First-principles data

With GFN1-xTB (tight binding), we obtain for PbSi₅N₈ (space group R-3m) (-1.5% biaxial strain in the (0001) plane) a volume of 9.5 Å³ per atom.

With rev-vdW-DF2, we obtain for TaNb₂C₃ (space group Immm) a volume of 11.2 Å³ per atom.

With PBE, we obtain for Dy₂PrFe₆Ni₃ (space group R-3m) a volume of 15.4 Å³ per atom.

Calculations on w-AlN (+1% uniaxial strain along [1-100]) with PET-OMAD-S (machine-learned potential) yield a volume of 10.5 Å³ per atom. In the lab, unstrained AlN (P63mc) shows a volume of 10.43 Å³/atom (diffraction).

Calculations on ZnGeAs2 (space group P-4m2) with PBE yield a volume of 23.6 Å³ per atom. Experimentally, ZnGeAs2 (I-42d) has a volume of 22.40 Å³/atom (diffraction).

With PBEsol, we obtain for ScInGaN3 (space group P3m1) a volume of 11.1 Å³ per atom.

With PET-OMat-S (machine-learned potential), we obtain for GaAlN₂ (space group Cm) (+1% biaxial strain in the (100) plane) a volume of 11.3 Å³ per atom.

With PBE+D3(BJ), we obtain for InAlSe₃ (space group P6₃/mmc) a volume of 24.3 Å³ per atom.

Calculations on NbCoAl (space group Amm2) (+1% uniaxial strain along [010]) with PBEsol yield a volume of 13.7 Å³ per atom.

Calculations on Sb₂O₃ (space group Fd-3m) with MACE-MPA-0+D3(BJ) (machine-learned potential) yield a volume of 17.6 Å³ per atom. As measured, it has a volume of 17.17 Å³/atom (diffraction).

With PBE, we obtain for Cd₂MgZnTe₄ (space group Ama2) a volume of 34.1 Å³ per atom.

Calculations on ScTaO₄ (space group Pnc2) (-0.8% uniaxial strain along [001]) with PBEsol yield a volume of 11.5 Å³ per atom.

Calculations on GdGaSn₂ (space group I-42d) with PBE+U yield a volume of 26.0 Å³ per atom.

With PBEsol, we obtain for Mg4SSeTe2 (space group P-42m) a volume of 28.5 Å³ per atom.

Calculations on SbB₂N₃ (space group Fmm2) with rev-vdW-DF2 yield a volume of 11.3 Å³ per atom.

With PBEsol, we obtain for HfN (space group F-43m) (-2.4% biaxial strain in the (001) plane) a volume of 14.1 Å³ per atom. When unstrained HfN (Fm-3m) is measured, the volume is 11.53 Å³/atom (diffraction).

Calculations on Pb₂SSe (space group P4/mmm) (-2% uniaxial strain along [001]) with PBE yield a volume of 28.1 Å³ per atom.

With r2SCAN, we obtain for HgZnSe2 (space group P3m1) (at 1.5 GPa) a volume of 25.3 Å³ per atom.

Calculations on beta-quartz GeO₂ (space group P6₂22) with LDA yield a volume of 16.0 Å³ per atom. In experiments on GeO2 (P42/mnm), the volume is 9.22 Å³/atom (diffraction).

With PBEsol, we obtain for WMoP₃Bi (space group Cm) a volume of 16.6 Å³ per atom.

Calculations on BC8 Sn with GFN1-xTB (tight binding) yield a volume of 30.0 Å³ per atom. In the lab, Sn (I41/amd) shows a volume of 27.05 Å³/atom (diffraction).

With MACE-MPA-0 (machine-learned potential), we obtain for Cu₂InGaO₄ (space group P-3m1) a volume of 12.9 Å³ per atom.

With MACE-MPA-0 (machine-learned potential), we obtain for InGaN₂ (space group P-4m2) a volume of 13.7 Å³ per atom.

With GFN1-xTB (tight binding), we obtain for Ga2AlAs3 (space group P3m1) a volume of 23.2 Å³ per atom.

With SevenNet-0 (machine-learned potential), we obtain for half-Heusler ScNiBi (-0.8% biaxial strain in the (001) plane) a volume of 20.2 Å³ per atom.

Calculations on zircon-type ScPO₄ with r2SCAN yield a volume of 10.5 Å³ per atom. When ScPO4 (I41/amd) is measured, the volume is 10.43 Å³/atom (diffraction).

Calculations on MgZnO2 (space group P3m1) (+0.75% biaxial strain in the (11-20) plane) with PBEsol+D3 yield a volume of 11.8 Å³ per atom.

Calculations on Ca₃RuFeO₆ (space group R-3c) with PBE+U yield a volume of 12.3 Å³ per atom.

With r2SCAN, we obtain for Sr₂ZrSnO₆ (space group I4/m) (+1.5% biaxial strain in the (001) plane) a volume of 13.9 Å³ per atom.

Calculations on KBO₂ (space group Fd-3m) with PBEsol yield a volume of 10.1 Å³ per atom. Experimentally, KBO2 (R-3c) has a volume of 14.37 Å³/atom (diffraction).

With PBEsol, we obtain for BaPbSn₂Se₆ (space group P4/mmm) a volume of 28.8 Å³ per atom.

With PBEsol, we obtain for Hf3Mo2N5 (space group R-3m) a volume of 10.7 Å³ per atom.